First-principles data

As measured, SiO2 (amorphous, fused silica) has a linear thermal expansion coefficient of 0.57 10⁻⁶/K (273 to 473 K). coesite (SiO2) (space group C2/c) was studied in fully quasi-harmonic phonons in HSE06 (with r2SCAN's k-mesh correction), where its average linear thermal expansion coefficient at room temperature (HSE06, full QHA) equals 0.1 ×10⁻⁶ K⁻¹. Within fully quasi-harmonic phonons in HSE06 (with r2SCAN's k-mesh correction), Sc2NiIn8 (space group P4/mmm) is found to have an average linear thermal expansion coefficient at room temperature (HSE06, full QHA) of 20.9 ×10⁻⁶ K⁻¹. Within fully quasi-harmonic phonons in HSE06 (with r2SCAN's k-mesh correction), monazite-type NdAsO4 is found to have an average linear thermal expansion coefficient at room temperature (HSE06, full QHA) of 7.7 ×10⁻⁶ K⁻¹. cubic Sr6Mg23 (space group Fm-3m, #225) was studied in fully quasi-harmonic phonons in HSE06 (with r2SCAN's k-mesh correction), where its average linear thermal expansion coefficient at room temperature (HSE06, full QHA) equals 24.6 ×10⁻⁶ K⁻¹. Within fully quasi-harmonic phonons in HSE06 (with r2SCAN's k-mesh correction), orthorhombic ScPdZn (space group Cmcm, #63) is found to have an average linear thermal expansion coefficient at room temperature (HSE06, full QHA) of 12.9 ×10⁻⁶ K⁻¹. Within fully quasi-harmonic phonons in HSE06 (with r2SCAN's k-mesh correction), monoclinic GaAlTe3 (space group Cc, #9) is found to have an average linear thermal expansion coefficient at room temperature (HSE06, full QHA) of 10.7 ×10⁻⁶ K⁻¹. orthorhombic Mg2Zn3SeS4 (space group Cmc21, #36) was studied in fully quasi-harmonic phonons in HSE06 (with r2SCAN's k-mesh correction), where its average linear thermal expansion coefficient at room temperature (HSE06, full QHA) equals 6.9 ×10⁻⁶ K⁻¹. Within fully quasi-harmonic phonons in HSE06 (with r2SCAN's k-mesh correction), rhombohedral GaF3 is found to have an average linear thermal expansion coefficient at room temperature (HSE06, full QHA) of 23.8 ×10⁻⁶ K⁻¹. ilmenite-type ZnMnO3 was studied in HSE06, where its average linear thermal expansion coefficient at room temperature (HSE06, full QHA) equals 8.6 ×10⁻⁶ K⁻¹ and its HSE06 share of the thermal expansion from γ > 0 modes offset by γ < 0 modes at room temperature equals 0.00 %. In experiments on MgGeO3 (R-3), the linear thermal expansion coefficient is 7.77 10⁻⁶/K (333 K, X-ray powder diffraction). ilmenite-type MgGeO3 (space group R-3) was studied in fully quasi-harmonic phonons in HSE06 (with r2SCAN's k-mesh correction), where its average linear thermal expansion coefficient at room temperature (HSE06, full QHA) equals 7.5 ×10⁻⁶ K⁻¹. As measured, ZnAl2O4 (Fd-3m) has a linear thermal expansion coefficient of 8.94 10⁻⁶/K (298 to 1473 K). ZnAl2O4 spinel (space group Fd-3m) was studied in fully quasi-harmonic phonons in HSE06 (with r2SCAN's k-mesh correction), where its average linear thermal expansion coefficient at room temperature (HSE06, full QHA) equals 5.9 ×10⁻⁶ K⁻¹. Within fully quasi-harmonic phonons in HSE06 (with r2SCAN's k-mesh correction), L12 Ni3Ge is found to have an average linear thermal expansion coefficient at room temperature (HSE06, full QHA) of 14.2 ×10⁻⁶ K⁻¹. When La2O3 (P-3m1) is measured, the linear thermal expansion coefficient is 11.9 10⁻⁶/K (298 to 1053 K). bixbyite La2O3 was studied in fully quasi-harmonic phonons in HSE06 (with r2SCAN's k-mesh correction), where its average linear thermal expansion coefficient at room temperature (HSE06, full QHA) equals 8.2 ×10⁻⁶ K⁻¹. When AlSb (F-43m) is measured, the linear thermal expansion coefficient is 3.7 10⁻⁶/K (zincblende, 300 K). AlSb (space group F-43m) was studied in fully quasi-harmonic phonons in HSE06 (with r2SCAN's k-mesh correction), where its average linear thermal expansion coefficient at room temperature (HSE06, full QHA) equals 4.3 ×10⁻⁶ K⁻¹. Within fully quasi-harmonic phonons in HSE06 (with r2SCAN's k-mesh correction), orthorhombic MgNb2O6 (space group Pbcn, #60) is found to have an average linear thermal expansion coefficient at room temperature (HSE06, full QHA) of 7.0 ×10⁻⁶ K⁻¹. tetragonal AgIn2PSe2 (space group I-4m2, #119) was studied in fully quasi-harmonic phonons in HSE06 (with r2SCAN's k-mesh correction), where its average linear thermal expansion coefficient at room temperature (HSE06, full QHA) equals 6.1 ×10⁻⁶ K⁻¹.